Simulation summary

Q: What does SevenNet-0 (machine-learned potential) give for GeSiN2O (P1) (P1 order with 62% unlike pairs)?
A: The formation enthalpy is -1.11 eV/atom.

As measured, ZnS (sphalerite, F-43m) has a formation enthalpy of -206 kJ/mol (298 K).
Q: What does GGA-PBEsol give for 36R-ZnS (R3m)?
A: The formation enthalpy is -0.82 eV/atom.

Task: estimate the r²SCAN result for monoclinic scandium aluminum indium nitride Sc4AlInN6 (C2/m).
Answer: formation enthalpy -1.62 eV/atom

Q: What does GGA-PBEsol give for tetragonal copper gallium sulfide CuGaS2 (P4/mmm)?
A: The formation enthalpy is -0.39 eV/atom.

When HfTiO4 (orthorhombic alpha-PbO2 type, disordered, Pbcn) is measured, the formation enthalpy is -2034 kJ/mol (powder, 298 K, oxide-melt solution calorimetry with tabulated oxide enthalpies).
Task: estimate the MACE-MPA-0 (machine-learned potential) result for tetragonal ordered Hf0.5Ti0.5O2 (P-4m2).
Answer: formation enthalpy -3.33 eV/atom

Q: What does GGA-PBE give for monoclinic In2GeSnO7 (Cm)?
A: The formation enthalpy is -1.55 eV/atom.

Task: estimate the GGA-PBE result for monoclinic ordered Mg0.125Cd0.875O (Pm).
Answer: formation enthalpy -1.19 eV/atom

Q: What does GGA-PBEsol give for rock-salt SnAs (Fm-3m)?
A: The formation enthalpy is -0.10 eV/atom.

Q: What does GGA-PBE give for orthorhombic titanium germanide TiGe2 (Cmcm)?
A: The formation enthalpy is -0.41 eV/atom.

Task: estimate the r²SCAN result for trigonal hafnium zirconium titanium selenide HfZrTiSe6 (P3m1) (remark: doubtful: it includes the strain energy of another functional's geometry).
Answer: formation enthalpy -1.07 eV/atom

Q: What does MACE-MPA-0 (machine-learned potential) give for tetragonal calcium lead ruthenium oxide CaPbRu2O6 (P4/mmm)?
A: The formation enthalpy is -1.42 eV/atom.

Task: estimate the PW91 result for monoclinic BaHg2Si2Se7 (Pc) (remark: doubtful: it includes the strain energy of another functional's geometry).
Answer: formation enthalpy -0.66 eV/atom

Task: estimate the LAK result for monoclinic LiAgCSe3 (Cc) (remark: doubtful: it includes the strain energy of another functional's geometry).
Answer: formation enthalpy -0.06 eV/atom

Q: What does r²SCAN give for tetragonal lanthanum molybdenum oxide La2MoO6 (I-42m) (remark: doubtful: it includes the strain energy of another functional's geometry)?
A: The formation enthalpy is -3.15 eV/atom.

Task: estimate the MACE-MPA-0 (machine-learned potential) result for orthorhombic intermetallic BaSrBi (Imm2).
Answer: formation enthalpy -0.75 eV/atom

Q: What does SevenNet-l3i5 (machine-learned potential) give for orthorhombic TaSnS2Te2 (Imm2) (remark: doubtful: it relaxed to a cell whose proportions differ from the given one's by over 8%)?
A: The formation enthalpy is -0.51 eV/atom.

Q: What does GGA-PBE give for monoclinic In3AlN3As (Pm)?
A: The formation enthalpy is -0.13 eV/atom.

Q: What does GGA-PBE give for monoclinic tantalum niobium nitride Ta4Nb2N3 (C2/m)?
A: The formation enthalpy is -0.94 eV/atom.

Task: estimate the SevenNet-l3i5 (machine-learned potential) result for hexagonal ordered Cs3SI0.5Cl0.5 (P-6m2).
Answer: formation enthalpy -1.19 eV/atom

Task: estimate the PET-OMat-S (machine-learned potential) result for tetragonal GeV2Te4 (I-4m2).
Answer: formation enthalpy -0.08 eV/atom

Task: estimate the GGA-PBEsol result for rhombohedral nickel bismuth tin oxide NiBi2SnO6 (R3).
Answer: formation enthalpy -1.28 eV/atom

Task: estimate the GGA-PBEsol result for monoclinic ZrGeSiO6 (P2) (remark: doubtful: it includes the strain energy of another functional's geometry).
Answer: formation enthalpy -2.55 eV/atom

Task: estimate the DFT-LDA result for monoclinic ordered GeS0.25Se0.25Te0.5 (Pm) (remark: doubtful: it includes the strain energy of another functional's geometry).
Answer: formation enthalpy -0.10 eV/atom

Q: What does r²SCAN+D3(BJ) give for monoclinic TiSiO4 (P2)?
A: The formation enthalpy is -3.10 eV/atom.